{"compound": "Mg2Zn5STe6", "space_group": "R3m", "system": "neutral S-on-Te antisite (site 1 of 6), 42-atom cell, from the pure elements", "method": "PBEsol", "energy of formation [eV]": -1.20}
{"compound": "FeRh₄", "space_group": "#139", "system": "point defect Va_Rh[0] (next to 12 Rh), supercell size: 25 atoms", "method": "r²SCAN", "remark": "not the ground state; doubtful", "total magnetization of the cell [Bohr magnetons]": 19.26}
{"compound": "Ga₂Al₆N₇P", "space_group": "#156", "system": "point defect Zn_Ga (next to 1 N), dopant: Zn, 25%", "method": "HSE06", "D(E) averaged from about 0.4 eV below to about 0.4 eV above E_F [states/eV per atom]": 0.039}
{"compound": "HgZn₂S₃", "space_group": "#146", "system": "point defect Va_Hg[0] (site 2 of 2), supercell size: 24 atoms", "method": "r²SCAN", "computed largest gap near E_F [eV]": 1.639, "computed HOMO-LUMO energy gap ΔE_HL [eV]": 0.000}
{"compound": "Ni₃AgAl₄", "space_group": "#123", "system": "(110) surface, 8.1 Å thin film", "method": "r²SCAN", "workfunction [eV]": 4.70}
{"compound": "CePdAl₃", "space_group": "#107", "system": "(100) surface, 6.4 Å thin film", "method": "PBEsol", "computed VBM–CBM gap [eV]": 0.00, "experiment": "bulk CePdAl3 (alloy, I4mm): band gap 0 eV (metallic, no gap)"}
{"compound": "ZrCo₂P₂", "space_group": "#164", "method": "HSEsol+SOC", "D(E) averaged from about 0.2 eV below to about 0.2 eV above E_F [states/eV per atom]": 0.567}
{"compound": "BaMoFeP₂", "space_group": "#119", "method": "SevenNet-l3i5 (machine-learned potential)", "Hill shear modulus [GPa]": 26.98, "E_VRH [GPa]": 71.64, "C11 [GPa]": 105.7, "C12 [GPa]": 64.00, "C13 [GPa]": 52.65, "C33 [GPa]": 83.19}
{"compound": "MgLa₂Si₂", "space_group": "#127", "system": "point defect Va_Mg[0], 30-atom supercell, elemental reference states", "method": "LAK", "remark": "doubtful: it includes the strain energy of another functional's geometry", "energy of formation [eV]": 1.60}
{"compound": "LaRh₂NiGa₄", "space_group": "#166", "method": "r²SCAN", "lattice parameter a [Å]": 4.198, "lattice parameter c [Å]": 26.66, "volumetric mass density [g/cm3]": 8.354, "average nearest-neighbor distance [Å]": 2.582, "smallest interatomic separation [Å]": 2.484}
{"compound": "Cs₂PdHgCl₆", "space_group": "#139", "system": "(100) surface, 3.7 Å thin film", "method": "r2SCAN+SOC", "remark": "doubtful: it includes the strain energy of another functional's geometry", "surface energy [J/m2]": 0.20}
{"compound": "Mg₃Y₃IrZn₂", "space_group": "#189", "system": "(101̄0) surface, 12.3 Å thin film", "method": "HSE06", "workfunction [eV]": 2.99}
{"compound": "ZrIrNi", "space_group": "#11", "method": "HSE06", "cell volume per atom [Å³/atom]": 15.7}
{"compound": "Mn8Ga3Ge", "space_group": "Amm2", "method": "PBEsol", "magnetization M [μB/atom]": 1.14}
{"compound": "Mg₃HgSe₄", "space_group": "#215", "method": "mBEEF", "m_e* [m_0]": 0.19}
{"compound": "InAlPSb", "space_group": "#9", "system": "(010) surface, 8.5 Å thin film", "method": "r²SCAN", "surface energy [J/m2]": 0.64}